First-principles data

[HSE06+D3] C2N2Te2 (P212121): longest distance from C to its first shell of neighbours = 1.160 Å
[PBEsol] Zr8W (I4/mmm): volume = 21.2 Å³ per atom
[HSE06] CaBi2ZrO6 (R3) (remark: doubtful: it includes the strain energy of another functional's geometry): formation energy = -2.27 eV per atom
[evGW0@r2SCAN] selenium trioxide (SeO3) (P-421c), pressure: 2 GPa: calculated smallest direct gap = 5.691 eV
[MN15-L] LiAgC2 (P-6m2), -1.5% isotropic strain within the (0001) plane: calculated smallest direct gap = 2.494 eV
[PBEsol] Mn3CoPtNi (P4mm): net magnetic moment = 2.21 μB per atom
[HSE06+D3] C6H6S6 (P21/c), +0.8% [010] uniaxial strain: longest distance from C to its first shell of neighbours = 1.096 Å, mean transverse strain = -0.082 %
[LDA] CdSnGePAs (P1): elastic Debye temperature = 257.0 K
[MACE-MPA-0 (machine-learned potential)] B6P3NSb2 (P3m1): volume = 12.8 Å³ per atom
[WC] CoCuAl3 (I4mm), on the lattice of RuCuAl3: net magnetic moment = 0.06 μB per atom
[LDA] GeTe3 (P4/mmm): formation energy = 0.02 eV per atom
[HSE06] strontium hafnium selenide (SrHfSe3) (Amm2): calculated smallest direct gap = 1.436 eV, median energy of the optical transitions = 4.256 eV
[vdW-DF-C09] alpha-V2O5 (Pmmn): volume = 12.1 Å³ per atom [experiment: volume = 12.80 Å³/atom (292 K, diffraction)]
[PBEsol] Ag4InGaB2S8 (C2): volume = 18.9 Å³ per atom
[mBJ] Zn5In2S8 (I-4m2): calculated band gap = 2.74 eV [experiment: Zn5In2S8 (hexagonal): band gap = 2.84 eV]
[LDA] titanium disulfide (TiS2) (R-3m), pressure: 4 GPa: volume = 17.7 Å³ per atom [experiment: TiS2 (C2/m) at ambient pressure: volume = 39.12 Å³/atom (diffraction)]
[MACE-MPA-0 (machine-learned potential)] In2Sb7 (P-31m): formation energy = 0.18 eV per atom
[LDA+U] vanadium disulfide (VS2) (Pa-3), up-up-down-down spin configuration: net magnetic moment = 0.00 μB per atom
[r2SCAN+D3(BJ)] Ag6AsPS6 (R3), at 1 GPa: mean electron effective mass = 0.48 electron masses
[rSCAN] cubic perovskite barium bismuthate (remark: doubtful: it includes the strain energy of another functional's geometry): energy relative to the C2/m structure = 28.24 meV/atom
[MS2] SrCrPO2 (P4/mmm), at 4 GPa: volume = 13.6 Å³ per atom
[HSE06] Li2MnGeSe4 (I-42m), 120° spiral magnetic order: calculated band gap = 2.38 eV
[r2SCAN+D3(BJ)] Ti3VS3Se5 (P3m1), -1.5% uniaxial strain along [1-100]: density of states within about 0.4 eV of the Fermi level = 0.325 states/eV per atom, spin polarisation near the Fermi level = 9.15 %, largest spin moment on one atom = 1.148 μB
[GAM] Mo2S3Te, two-dimensional crystal (remark: doubtful): mean electron effective mass = 0.69 electron masses